compound, symmetry, case, expt., functional, E_vac − E_VBM [eV]
2H-SiC(11-20) surface, "P6_3mc, no. 186", H-terminated 6.2 Å slab, -, HSE06@PBE, 5.90
B3NP2(100) surface, "Imm2, no. 44", film 6.0 angstroms in thickness, -, vdW-DF-cx, 5.62
delta-GaSe, P63mc, "sheet, 1 layer", GaSe (P-6m2): ionisation energy = 5.4 eV (ultraviolet photoemission in ultrahigh vacuum), PBE+D3(BJ), 5.87
Ga2AlAs3(110) surface, "Cmc2_1, no. 36", film 11.8 angstroms in thickness, -, DFT-PBEsol, 5.14